First-principles data

WC run on trigonal CdZn2Sb2 (P-3m1) finished: DOS near E_F (about ±0.4 eV) = 0.296 states/eV per atom
EAM (force field) run on MoNi3Cu4 (P-4m2) finished: V/N = 11.8 Å³/atom
DFT-r2SCAN run on tetragonal TaSbRh6 (P4/mmm), superlattice with a 2 + 2 repeat finished: computed band gap = 0.00 eV
DFT-PBEsol run on Hf2TaWSi2 (Pmn21), 2 + 2 superlattice finished: computed band gap = 0.00 eV
HISS run on TaFe2Ni2Zn (Imm2), 1 + 1 superlattice finished: computed band gap = 0.00 eV
DFT-HSE06 run on rutile SnO2 (P4_2/mnm) finished: electron effective mass m* = 0.23 m_0; vs lab value: electron mass 0.3 m_e (density-of-states)
MS0 run on tetragonal GaVO4 (I-4) finished: computed band gap = 4.09 eV
DFT-HSE06 run on CaAuBi (P63mc) (remark: doubtful: it includes the strain energy of another functional's geometry) finished: ΔH_f = -0.74 eV per atom
SevenNet-0+D3(BJ) (machine-learned potential) run on monoclinic SrAgBiS3 (P2_1/m) finished: Voigt–Reuss–Hill shear modulus = 19.27 GPa, VRH-averaged elastic modulus E = 51.02 GPa, maximum zone-centre vibrational frequency of the computational cell = 271.9 1/cm, ν (Hill average) = 0.324, v_L (polycrystal) = 3.570 km/s, isotropic aggregate V_S = 1.821 km/s
MACE-MPA-0 (machine-learned potential) run on orthorhombic Zn3Ir3Co2 (Pmmm), superlattice with a 1 + 1 repeat finished: V/N = 13.4 Å³/atom
DFT-PBEsol run on tetragonal BaTiO3 finished: V/N = 12.7 Å³/atom; vs lab value: volume 12.86 Å³/atom (diffraction)
LAK run on cubic Ti3TlN (Pm-3m) (remark: doubtful: it includes the strain energy of another functional's geometry) finished: ΔH_f = -0.63 eV per atom
DFT-PBEsol run on hexagonal HfNiGe (P-6m2) finished: V/N = 15.1 Å³/atom
TM run on Am2O2BrCl (P4mm), 1 + 1 superlattice (remark: doubtful) finished: DOS near E_F (about ±0.4 eV) = 1.298 states/eV per atom, DOS spin polarization near E_F = 100 %
DFT-r2SCAN run on orthorhombic IrGeP (Pmn2_1) finished: a = 2.906 Å, lattice parameter b = 5.390 Å, unit cell dimension c = 6.105 Å, ρ = 10.27 g/cc, average nearest-neighbor distance ⟨d_NN⟩ = 2.360 Å, average distance d_avg from Ge to the 6 nearest atoms = 2.631 Å
DFT-r2SCAN run on orthorhombic TaVNi6 (Pmm2), superlattice with a 1 + 1 repeat finished: ΔH_f = -0.26 eV per atom
PET-OMat-S+D3(BJ) (machine-learned potential) run on trigonal Ga4TeSeS2 (P3m1), superlattice with a 1 + 1 repeat finished: bulk modulus K = 31 GPa
AM05 run on tetragonal PdPtSi (P4/nmm), superlattice with a 1 + 1 repeat finished: DOS near E_F (about ±0.4 eV) = 0.316 states/eV per atom
AM05 run on tetragonal CaPd2SnSi (I4mm) (remark: doubtful: it includes the strain energy of another functional's geometry) finished: ΔH_f = -0.72 eV per atom
MACE-MPA-0 (machine-learned potential) run on orthorhombic Ge2SnPbC2 (Imm2), superlattice with a 1 + 1 repeat (remark: doubtful: the cells may differ in a second way, such as a distortion that only some of them made, so their differences needn't come from the stated change) finished: ΔH_f = 0.72 eV per atom
DFT (LDA) run on tetragonal ZrTiAl6 (P4/nmm), superlattice with a 2 + 2 repeat finished: ΔH_f = -0.49 eV per atom
mBEEF run on orthorhombic Gd2B3C2 (Cmmm) finished: magnetic moment = 2.07 μ_B/atom
DFT (LDA) run on tetragonal ScZr3P2 (I4mm) finished: DOS near E_F (about ±0.4 eV) = 0.603 states/eV per atom
r²SCAN+rVV10 run on tetragonal Hf3Ru2Ir (P4/mmm) (remark: doubtful: it includes the strain energy of another functional's geometry) finished: ΔH_f = -0.92 eV per atom